Computed values

CoP<sub>2</sub> (cobalt diphosphide) (P2<sub>1</sub>/c, #14), on the r2SCAN structure
functional: r2SCAN0
theoretical smallest direct gap: 1.40 eV
lab value: band gap = 0.34 eV (powder, temperature dependence of resistivity)

CaGa<sub>2</sub>O<sub>4</sub> (calcium gallate) (Pna2<sub>1</sub>, #33)
functional: r2SCAN+D3
theoretical smallest direct gap: 3.81 eV

InSb2Se4Br (C2/m)
functional: HSE06 hybrid DFT
theoretical smallest direct gap: 1.72 eV
lab value: band gap = 1.35 eV (UV-vis diffuse reflectance)

GdCd4O(BO3)3 (Cm)
functional: vdW-DF3-opt2
theoretical smallest direct gap: 2.15 eV